Calculated properties

HfTi$_{5}$N$_{4}$ (C2/m) was studied in r2SCAN, where its E$_{form}$ equals -1.6 eV per atom. CdIn$_{4}$P$_{4}$S (R3m) was studied in r²SCAN+rVV10, where its net spin moment equals 0.0 μB per atom. Within HSE06, SrMgFe(PO4)2 (P-1) (temperature: 300) (remark: without scattering by spins) is found to have a highest principal lattice thermal conductivity at room temperature from the Peierls–Boltzmann equation with the HSE06 hybrid functional of 1.26 W/m-K, a mean phonon thermal conductivity κ$_{ph}$ at room temperature for isotopically pure material (Boltzmann transport, HSE06) of 1.12 W/m-K, a κ$_{L}$ along a at room temperature (HSE06, BTE) of 1.21 W/m-K, a BTE-calculated LTC along the b axis at room temperature using HSE06 of 1.21 W/m-K and a lattice thermal conductivity along the c axis at room temperature (BTE, HSE06) of 0.95 W/m-K. AgMgInSe3 (Cm) was studied in r2SCAN, where its calculated Kane energy at the minimum direct band gap equals 1.36 eV. FeCo$_{5}$Ga$_{2}$ (I4/mmm) was studied in r²SCAN+rVV10, where its max. atomic moment equals 3.03 Bohr magnetons, its μ_0M_s equals 1.39 T, its magnitude of the spin polarization at the Fermi level equals 19 % and its energy of the lowest non-ferromagnetic order relative to the ferromagnetic state equals 22 meV per magnetic atom. Within r²SCAN+rVV10, Mg$_{2}$RuSi$_{2}$ (C2/m) is found to have a bulk modulus of 102 GPa. Within r2SCAN, TaMo2O6 (P42/mnm) is found to have an E$_{form}$ of -2.4 eV per atom. The (021) surface of Na2HfTe3 (C2/m) was studied in r2SCAN, where its γ$_{surf}$ equals 0.3 J m⁻². CdZn$_{4}$Te$_{5}$ (P3m1) was studied in Boltzmann equation in r²SCAN, where its relative coherence contribution to the lattice thermal conductivity at room temperature (BTE, r2SCAN) equals 2.22 %, its lattice thermal conductivity anisotropy ratio κ$_{max}$/κ$_{min}$ at room temperature (BTE, r2SCAN) equals 1.62, its lowest directional κ$_{L}$ at room temperature (r2SCAN, phonon BTE) equals 4.50 W/m-K, its mean relative phonon linewidth at room temperature (BTE, r2SCAN) equals 1.29 % and its κ$_{l}$,avg (300 K, phonon BTE, r2SCAN) equals 6.35 W/m-K. Within G₀W₀@r²SCAN, Ag2HgGeTe2Se2 (C2) is found to have a G₀W₀ valence-band complexity factor of 1.1, a G0W0 hole effective mass along the lightest direction of 0.23 m_0, a G0W0 hole effective mass along the heaviest direction of 0.99 m_0, an assured p-type complexity factor calculated with G0W0 of 1.1 and an assured valence-band density of states effective mass in the G0W0 approximation of 0.43 m_0. Within full matrix elements in PBEsol, on HSE06's bands, RbAgCl4 (C2/c) is found to have a μ$_{e}$ from full e–ph matrix elements of 0.2 cm²/(V s). Pd$_{4}$In$_{3}$ (R$\bar{3}$) was studied in r2SCAN, where its crystallographic density D$_{x}$ equals 10.66 g/cm³, its energy above the convex hull of competing phases equals 21 meV atom⁻¹, its cohesive energy equals 3.94 eV per atom and its total density of states (TDOS) at E$_{F}$ equals 0.37 per eV per atom. La$_{2}$SnO$_{5}$ (P2$_{1}$/c) was studied in r2SCAN, where its BTE-calculated LTC along the a axis at room temperature using r2SCAN equals 2.31 W/m-K, its r2SCAN lattice thermal conductivity κ$_{L}$ in the b direction at room temperature from the phonon Boltzmann equation equals 2.77 W/m-K, its lattice thermal conductivity along the c axis at room temperature (BTE, r2SCAN) equals 3.22 W/m-K, its κ-weighted median phonon MFP (r2SCAN, BTE, 300 K) equals 24.4 nm, its directionally averaged lattice thermal conductivity κ$_{l}$ at room temperature for a monoisotopic composition (Peierls–Boltzmann equation, r2SCAN) equals 2.73 W/m-K and its fractional four-phonon contribution to the inverse lifetime of heat-carrying phonons at room temperature from Boltzmann transport theory at the r2SCAN level equals 5.7 %. TaRhSi (Pnma) was studied in r2SCAN, where its V/N equals 14 Å³ per atom. Experimentally, it has a volume of 14.51 Å³/atom (diffraction). ZrMoN (P4/nmm) was studied in PBEsol, where its V/N equals 13 Å³ per atom. Within r2SCAN, Al$_{2}$SiTe (120) (Pna2$_{1}$) is found to have a γ$_{surf}$ of 0.7 J m⁻². Within optB86b-vdW, SrSn$_{3}$Se$_{4}$ (Pm) is found to have a crystallographic density D$_{x}$ of 5.58 g/cm³, an energy above the convex hull of competing phases of 12 meV atom⁻¹ and a total density of states (TDOS) at E$_{F}$ of 0.00 per eV per atom. Within r²SCAN's bands with HSE06's correction to the gap (with spin-orbit coupling), ilmenite-type zinc metagermanate (temperature: 300, carriers: electrons, doping: 19) is found to have a calculated E$_{g}$^SOC of 4.37 eV. Fe$_{5}$Pd (P4/mmm) was studied in phonons alone in PBEsol, with the spins held in order, at 300 K, where its phonon contribution to the electrical resistivity at room temperature equals 18.59 micro-ohm cm. Within r2SCAN, Sc$_{2}$Zr$_{5}$O$_{13}$ (P1) is found to have a net spin moment of 0.0 μB per atom. Within r2SCAN, SrCu$_{5}$P$_{2}$ (Immm) is found to have an E$_{form}$ of -0.4 eV per atom. Hf3SnO8 (P2) was studied in DD-r²SCANH with spin-orbit coupling, where its calculated energy gap equals 6.5 eV. orthorhombic perovskite potassium niobium oxide (100) was studied in r²SCAN+rVV10, where its ionization potential (IP) equals 4.9 eV. kesterite CZTSe (I$\bar{4}$) was studied in HSE06, where its N$_{v}$*K* (electrons, HSE06) equals 0.9, its HSE06 electron effective mass along the lightest direction equals 0.11 m_0, its HSE06 electron effective mass along the heaviest direction equals 0.12 m_0, its minimum vertical separation between the two lowest conduction bands near the CBM (HSE06) equals 1.75 eV, its assured HSE06 conduction-band complexity factor equals 0.9 and its assured electron density-of-states effective mass (HSE06) equals 0.10 m_0.